{"compound": "Ti3Au", "space_group": "P4/mmm", "system": "+1% biaxial strain in the (001) plane", "method": "GGA-PBEsol", "density of states within about 0.2 eV of the Fermi energy [states/eV per atom]": 0.979, "Fermi-surface average of vF [10⁵ m/s]": 2.137, "elastic strain energy [meV per atom]": 0.462, "mean biaxial stress (tension positive) [GPa]": 0.507}
{"compound": "Ti2S", "space_group": "P-3m1, No. 164", "method": "PET-OMAD-S (machine-learned potential)", "V/N [Å3/atom]": 15.6, "experiment": "Ti2S (Pnnm): volume = 14.72 Å³/atom (diffraction)"}
{"compound": "MgZnZr2Rh2", "space_group": "Imma", "method": "r²SCAN", "E_f [eV/atom]": -0.54}
{"compound": "Ba2Zn2AsSbF2", "space_group": "P4mm, No. 99", "system": "-0.5% uniaxial strain along [100]", "method": "GGA-PBEsol", "V/N [Å3/atom]": 21.9}
{"compound": "Ag4Zn2InGa", "space_group": "Cmmm", "method": "OFR2", "density of states within about 0.4 eV of the Fermi energy [states/eV per atom]": 0.284}
{"compound": "MgHfRh4Zn2", "space_group": "P4/mmm", "method": "GAM", "density of states within about 0.2 eV of the Fermi energy [states/eV per atom]": 0.397}
{"compound": "K2NiF4-type Ba2SnO4", "system": "+2% uniaxial strain along [110]", "method": "rigid-ion Morse (force field)", "elastic strain energy [meV per atom]": 3.369, "uniaxial stress (tension positive) [GPa]": 3.248}
{"compound": "Mg2TiNbO6", "space_group": "R3", "method": "MACE-MPA-0 (machine-learned potential)", "remark": "without LO-TO splitting", "highest phonon wavenumber at q = 0 (without LO–TO splitting) [cm^-1]": 576}
{"compound": "RbMgCuSe2", "space_group": "Cmme, No. 67", "method": "DFT-LDA", "remark": "doubtful: it includes the strain energy of another functional's geometry", "E_f [eV/atom]": -0.85}
{"compound": "In4AlAsSb4", "space_group": "R3m", "method": "GGA-PBEsol", "bulk modulus B0 [GPa]": 47}
{"compound": "MgCd2Zn3O6", "space_group": "P3m1, No. 156", "method": "HSE", "calculated band gap Eg [eV]": 1.40}
{"compound": "MgZn2AsClI2", "space_group": "Pm, No. 6", "method": "GGA-PBEsol", "remark": "doubtful", "reciprocal of the direction-averaged inverse hole effective mass [m_0]": 0.341}
{"compound": "B1 SrO", "method": "DFT-LDA", "calculated band gap Eg [eV]": 3.15, "experiment": "band gap = 5.8 eV"}
{"compound": "Sr3CoO6", "space_group": "C2/m, No. 12", "system": "on the lattice of Ba3CoO6", "method": "optB86b-vdW", "magnetization M [μ_B/atom]": 0.30}
{"compound": "CsAgBr2", "space_group": "P4/nmm, No. 129", "method": "LDA+SOC", "calculated direct gap Eg,dir [eV]": 1.926}
{"compound": "SrAuCuSi2", "space_group": "I-4m2", "method": "PET-OMAD-S (machine-learned potential)", "E_f [eV/atom]": -0.48}
{"compound": "In3TeSeS", "space_group": "P3m1", "method": "GGA-PBEsol", "E_f [eV/atom]": -0.38}
{"compound": "LuMoO4Cl", "space_group": "P-1, No. 2", "system": "+2% biaxial strain in the (001) plane, other dimensions held", "method": "HSE", "calculated direct gap Eg,dir [eV]": 4.239}
{"compound": "η-AuSn4", "space_group": "Ccce", "system": "-0.8% biaxial strain in the (001) plane", "method": "MACE-MPA-0 (machine-learned potential)", "V/N [Å3/atom]": 26.0, "experiment": "unstrained AuSn4 (Aea2): volume = 24.84 Å³/atom (diffraction)"}
{"compound": "ScZn2NiB", "space_group": "P4/mmm, No. 123", "method": "HSE", "calculated band gap Eg [eV]": 0.00}
{"compound": "ZnGeN2", "space_group": "R3m, No. 160", "method": "PET-MAD-S 1.6 (machine-learned potential)", "G_VRH [GPa]": 88.44, "isotropic Young's modulus in the Voigt–Reuss–Hill (VRH) scheme [GPa]": 224.0, "stiffness matrix element C11 [GPa]": 304.1, "stiffness matrix element C12 [GPa]": 108.0, "stiffness matrix element C13 [GPa]": 71.25, "stiffness matrix element C33 [GPa]": 327.1}
{"compound": "Sc3NiCu2", "space_group": "Cmmm, No. 65", "system": "at 8 GPa", "method": "r²SCAN", "lattice parameter a [angstrom]": 4.440, "unit-cell parameter b [angstrom]": 13.28, "c-axis length [angstrom]": 3.134, "ρ_calc [g/cc]": 5.764, "mean NN distance [angstrom]": 2.692, "smallest first-neighbour distance of nickel [angstrom]": 2.669}
{"compound": "Cd6SSe2Te3", "space_group": "P3m1, No. 156", "method": "HSE", "calculated direct gap Eg,dir [eV]": 0.958}
{"compound": "NbRu3Al2", "space_group": "Cmmm, No. 65", "method": "r²SCAN", "E_f [eV/atom]": -0.71}
{"compound": "Ag2Ga2S3Te", "space_group": "C2, No. 5", "system": "-1.5% biaxial strain in the (010) plane", "method": "r²SCAN", "lowest q = 0 optical phonon frequency ν_opt (minus sign if imaginary) [cm^-1]": 24.53}
{"compound": "B2NP", "space_group": "P-4m2, No. 115", "method": "GGA-PBEsol", "V/N [Å3/atom]": 8.6}
{"compound": "Ir4P4TeSe3", "space_group": "R3, No. 146", "method": "GGA-PBEsol", "remark": "without LO-TO splitting", "highest phonon wavenumber at q = 0 (without LO–TO splitting) [cm^-1]": 417}
{"compound": "In5GaSb6", "space_group": "C222", "method": "PET-MAD-S 1.6 (machine-learned potential)", "lowest q = 0 optical phonon frequency ν_opt (minus sign if imaginary) [cm^-1]": 44.24, "average κL at 300 K [W/m·K]": 10.19, "orientation-averaged phonon thermal conductivity at 300 K for isotopically pure material [W/m·K]": 10.23}
{"compound": "La2Ir2Ni", "space_group": "Immm", "method": "HSE", "remark": "without LO-TO splitting", "highest phonon wavenumber at q = 0 (without LO–TO splitting) [cm^-1]": 243}
{"compound": "Hf2ZrSe5S", "space_group": "Cm, No. 8", "method": "PET-MAD-S 1.6 (machine-learned potential)", "G_VRH [GPa]": 31.50, "isotropic Young's modulus in the Voigt–Reuss–Hill (VRH) scheme [GPa]": 77.22, "highest zone-center phonon frequency of the computed cell [cm^-1]": 346.5, "E_mix (ref. Hf2ZrS6 and Hf2ZrSe6, both Cm) [meV per atom]": 1.121, "Poisson's ratio from the Hill-averaged bulk and shear moduli": 0.226, "longitudinal wave speed cL in a polycrystal [km s⁻¹]": 3.714}
{"compound": "Pb2Cl5F", "space_group": "I4mm, No. 107", "method": "r²SCAN", "remark": "doubtful", "reciprocal of the direction-averaged inverse hole effective mass [m_0]": 1.288}
{"compound": "WTiAl10", "space_group": "P312, No. 149", "method": "HSE", "density of states within about 0.4 eV of the Fermi energy [states/eV per atom]": 0.389}